First-principles data

tetragonal Ti3Mn2Fe (P4/mmm)
functional: r2SCAN meta-GGA
Curie temperature: 787 K
mean field temperature: 984 K
Curie Weiss temperature: 983 K
magnon bandwidth: 489 meV

rhombohedral Bi2ZnRhO6 (R3)
functional: r2SCAN meta-GGA
Curie temperature: 136 K
spin wave stiffness: 278 meV Å²
exchange stiffness: 0.86 pJ/m

tetragonal AgMnSeF2 (P4/mmm)
functional: r2SCAN meta-GGA
Curie temperature: 380 K
mean field temperature: 575 K
Curie Weiss temperature: 575 K
spin wave stiffness: 129 meV Å²
exchange stiffness: 2.8 pJ/m

orthorhombic TiTa14Cr (Cmmm)
functional: r2SCAN meta-GGA
Curie temperature: 119 K
mean field temperature: 157 K
Curie Weiss temperature: 157 K
magnon bandwidth: 62 meV

rhombohedral EuGa2As2O7 (R32)
functional: r2SCAN+U
Curie temperature: 0.56 K
mean field temperature: 0.93 K
Curie Weiss temperature: 0.93 K
magnon bandwidth: 0.10 meV
spin wave stiffness: 0.21 meV Å²
exchange stiffness: 0.00 pJ/m

tetragonal AgMn4O8 (I4/m)
functional: r2SCAN meta-GGA
Curie temperature: 62 K
mean field temperature: 73 K
Curie Weiss temperature: 73 K
magnon bandwidth: 24 meV
spin wave stiffness: 55 meV Å²
exchange stiffness: 2.1 pJ/m

tetragonal Ag2NiF6 (P42/mnm)
functional: r2SCAN meta-GGA
Curie temperature: 110 K
mean field temperature: 209 K
magnon bandwidth: 120 meV

EuAcAl3O7 (P21)
functional: r2SCAN+U
Curie temperature: 0.37 K
mean field temperature: 0.94 K
Curie Weiss temperature: 0.94 K
magnon bandwidth: 0.14 meV
spin wave stiffness: 0.14 meV Å²
exchange stiffness: 0.00 pJ/m

tetragonal CrNi6Zn (P4/mmm)
functional: r2SCAN meta-GGA
Curie temperature: 401 K

rhombohedral ZnNi2IrO6 (R3)
functional: r2SCAN meta-GGA
Curie temperature: 284 K
mean field temperature: 432 K
Curie Weiss temperature: -565 K
magnon bandwidth: 144 meV
spin wave stiffness: 1000 meV Å²
exchange stiffness: 3.9 pJ/m

tetragonal V2MnFe (P4/mmm)
functional: r2SCAN meta-GGA
remark: may be wrong, to judge by measurements
Curie temperature: 2470 K
mean field temperature: 3150 K
Curie Weiss temperature: -5210 K
magnon bandwidth: 902 meV
spin wave stiffness: 8720 meV Å²
exchange stiffness: 65 pJ/m

trigonal Rb3Ag2FeCl9 (P-3m1)
functional: r2SCAN meta-GGA
Curie temperature: 182 K
mean field temperature: 201 K
Curie Weiss temperature: 201 K
magnon bandwidth: 35 meV

rhombohedral Mg3Cr3O8 (R-3m)
functional: r2SCAN meta-GGA
Curie temperature: 108 K
mean field temperature: 155 K
Curie Weiss temperature: 155 K
magnon bandwidth: 44 meV
spin wave stiffness: 66 meV Å²
exchange stiffness: 1.5 pJ/m

cubic Cs2KCdF6 (Fm-3m)
functional: r2SCAN meta-GGA
Curie temperature: 55 K
spin wave stiffness: 486 meV Å²
exchange stiffness: 0.97 pJ/m

monoclinic Sc8RuGa2 (C2/m)
functional: r2SCAN meta-GGA
Curie temperature: 159 K

Hf2Co3Zn (R-3m)
functional: r2SCAN meta-GGA
Curie temperature: 366 K
magnon bandwidth: 670 meV

hexagonal EuAu5 (P6/mmm)
functional: r2SCAN+U
Curie temperature: 23 K
mean field temperature: 25 K
Curie Weiss temperature: 25 K
magnon bandwidth: 2.1 meV
expt.: Curie temperature 13 K

hexagonal VGe2 (P6222)
functional: r2SCAN meta-GGA
Curie temperature: 32 K
mean field temperature: 44 K
Curie Weiss temperature: 44 K
spin wave stiffness: 683 meV Å²
exchange stiffness: 2.6 pJ/m

Ti5Ga3 (P63/mcm)
functional: r2SCAN meta-GGA
Curie temperature: 61 K
spin wave stiffness: 146 meV Å²
exchange stiffness: 0.80 pJ/m

rhombohedral Ti2AgAl3 (R-3m)
functional: r2SCAN meta-GGA
Curie temperature: 238 K
spin wave stiffness: 716 meV Å²
exchange stiffness: 5.5 pJ/m

trigonal SrYIrO6 (P-31c)
functional: r2SCAN meta-GGA
Curie temperature: 125 K
spin wave stiffness: 159 meV Å²
exchange stiffness: 0.94 pJ/m

tetragonal Cr2Rh9Pd (P4/mmm)
functional: r2SCAN meta-GGA
Curie temperature: 665 K
mean field temperature: 841 K
Curie Weiss temperature: 841 K
magnon bandwidth: 273 meV

tetragonal CoRu4Ir4 (I4/mmm)
functional: r2SCAN meta-GGA
Curie temperature: 210 K
mean field temperature: 244 K
Curie Weiss temperature: 244 K
magnon bandwidth: 151 meV

rhombohedral CaNi2TeO6 (R3)
functional: r2SCAN meta-GGA
Curie temperature: 100 K
mean field temperature: 164 K
Curie Weiss temperature: -175 K
magnon bandwidth: 44 meV